First-principles data

At the HSEsol level, Cs2CuCl4 (space group Pnma) shows an average volume per atom of 32.1 Å³ per atom. As measured, Cs2CuCl4 (Pnma) has a volume of 32.88 Å³/atom (diffraction).

According to B3LYP, Er2CdS4 (space group Fd-3m) (on the r2SCAN structure) (remark: 4f levels left out) has a calculated minimum direct band gap of 2.46 eV. In experiments on it, the optical gap is 1.8 eV (spinel, approximate, optical absorption).